N12 run on monoclinic Bi2In4Sr (space group C2/m), on the lattice of BaIn4Bi2 finished: density of states within about 0.2 eV of the Fermi level = 0.529 states/eV per atom
PET-OMat-S (machine-learned potential) run on trigonal BeHSbSr (space group P3m1) finished: formation energy = -0.60 eV/atom
r²SCAN run on trigonal AlGa2P2Sb (space group P3m1), at 6 GPa (remark: without LO-TO splitting) finished: highest zone-center phonon = 458 cm-1
GGA-PBEsol run on orthorhombic Al4NiPdRu4 (space group Amm2), -1.5% uniaxial strain along [001] finished: volume = 13.1 Å³/atom
r²SCAN run on hexagonal hafnium lead carbide (Hf2PbC) (space group P63/mmc), +1.5% biaxial strain in the (0001) plane finished: lattice constant a = 3.421 Å, lattice constant c = 14.47 Å, density = 13.05 g/cm³, mean distance to the nearest neighbour = 2.510 Å, shortest distance from C to its first shell of neighbours = 2.300 Å, longest distance from C to its first shell of neighbours = 2.300 Å [experiment: unstrained Hf2PbC (P63/mmc): a = 3.358 Å (powder)]
LDA run on tetragonal Ag2GeMgTe4 (space group I-4) finished: shear modulus (Hill average) = 12.92 GPa, Young's modulus (Hill average) = 35.82 GPa, elastic constant C11 = 62.01 GPa, elastic constant C12 = 48.08 GPa, elastic constant C13 = 46.84 GPa, elastic constant C33 = 63.09 GPa
r²SCAN run on trigonal Hg2MgS6Zn3 (space group P3m1) (remark: doubtful) finished: lattice thermal conductivity along the c axis at 300 K = 0.999 W/(m K)
HSE run on cubic As4Ge3 (space group P-43m) finished: calculated band gap = 0.67 eV
MS-B86bl run on CaHfN2 (space group I-42d) finished: volume = 16.7 Å³/atom
HSE run on NbMoSi (space group P-62m) finished: density of states within about 0.2 eV of the Fermi level = 0.263 states/eV per atom, shear modulus (Hill average) = 130.2 GPa, Young's modulus (Hill average) = 331.1 GPa, elastic constant C11 = 412.7 GPa, elastic constant C12 = 172.1 GPa, elastic constant C13 = 158.8 GPa
r²SCAN+D4 run on monoclinic Br5InK2 (space group C2) finished: formation energy = -1.65 eV/atom
r²SCAN run on A15 Mo3Sn (space group Pm-3n), +1.6% biaxial strain in the (110) plane, other dimensions held finished: lowest optical phonon at the zone centre (negative if imaginary) = 95.22 cm⁻¹
vdW-DF-cx run on tetragonal FeMn3Ni2 (space group P4/mmm), +3% biaxial strain in the (110) plane, other dimensions held (remark: doubtful: the cells may be in different spin or electronic states, so their differences needn't come from the stated change) finished: magnetic moment = 2.41 μB/atom
HSE run on orthorhombic Cd2MgSe3 (space group Cmc21) finished: lattice constant a = 12.91 Å, lattice constant b = 7.453 Å, lattice constant c = 7.008 Å, density = 4.789 g/cm³, mean distance to the nearest neighbour = 2.604 Å, shortest distance from Cd to its first shell of neighbours = 2.658 Å
r²SCAN run on hexagonal calcium monotelluride (CaTe) (space group P63/mmc), at 1.5 GPa, started as NiAs type finished: lowest optical phonon at the zone centre (negative if imaginary) = 89.70 cm⁻¹, mean electronic relative permittivity = 5.961, long-wavelength refractive index (mean over directions) = 2.442, birefringence (extraordinary less ordinary index) = 0.008
PET-OMat-S (machine-learned potential) run on orthorhombic AuCa2Zn2 (space group Immm) finished: shear modulus (Hill average) = 17.90 GPa, Young's modulus (Hill average) = 47.45 GPa, Poisson's ratio (Hill average) = 0.326, longitudinal speed of sound in a polycrystal = 3.434 km/s, transverse speed of sound in a polycrystal = 1.746 km/s, elastic Debye temperature = 204.6 K
GGA-PBEsol run on monoclinic Ir3NiRu2Sc6 (space group C2/m) finished: volume = 15.9 Å³/atom
PET-OMAD-S (machine-learned potential) run on Nb2CSi (space group P63/mmc) finished: lowest optical phonon at the zone centre (negative if imaginary) = 104.7 cm⁻¹
r²SCAN run on W2InGaO8 (space group Imm2), at 6 GPa finished: lattice constant a = 6.526 Å, lattice constant b = 6.533 Å, lattice constant c = 6.212 Å, density = 8.529 g/cm³, mean distance to the nearest neighbour = 1.948 Å, shortest distance from O to its first shell of neighbours = 1.903 Å
r²SCAN+rVV10 run on FeC2N2S2 (space group C2/m) (remark: not the ground state) finished: magnetic moment = 0.57 μB/atom
GFN1-xTB (tight binding) run on Pd7Zn (space group Fm-3m) (remark: without LO-TO splitting) finished: highest zone-center phonon = 197 cm-1
GGA-PBEsol run on Pb2NbO4 (space group I4/mmm) (remark: doubtful: two programs disagree under PBEsol) finished: volume = 14.9 Å³/atom
r²SCAN run on orthorhombic GaGeLaY (space group Amm2) finished: resistivity at 300 K = 71.7 μΩ cm
HSE06+D3(BJ) run on monoclinic Br4C6O6Ru2 (space group C2/m), at 0.5 GPa finished: calculated band gap = 3.53 eV
PET-MAD-S 1.6 (machine-learned potential) run on Ca3NAs (space group P63/mmc) (remark: without LO-TO splitting) finished: highest zone-center phonon = 660 cm-1
HSEsol run on trigonal ordered Mg0.25Cd0.75S (space group P3m1), +3% uniaxial strain along [0001], other dimensions held finished: calculated smallest direct gap = 2.323 eV, energy relative to the unstrained cell = 6.563 meV/atom, uniaxial stress, positive in tension = 2.891 GPa
SG4 run on hexagonal ordered CaZnSi0.5Ge0.5 (space group P-6m2) finished: volume = 20.7 Å³/atom
HSE run on B5N2PAs2 (space group R3m) (remark: doubtful) finished: calculated smallest direct gap = 0.663 eV
GGA-PBEsol run on orthorhombic CK (space group Immm) finished: volume = 25.6 Å³/atom [experiment: CK (C2/m): volume 32.07 Å³/atom (diffraction)]
GGA-PBEsol run on orthorhombic ordered AuTe0.5Se0.5 (space group Cmc21) finished: bulk modulus = 51 GPa
r²SCAN+D3(BJ) run on Ti3TeSe (space group Cmcm) finished: formation energy = -0.85 eV/atom
PBEsol+DMFT run on tetragonal FeNi2Ta (space group I4/mmm) finished: largest lasting moment of a d shell in the paramagnet = 1.222 μB, largest instantaneous moment of a d shell = 2.033 μB, mass enhancement of the quasiparticles = 2.363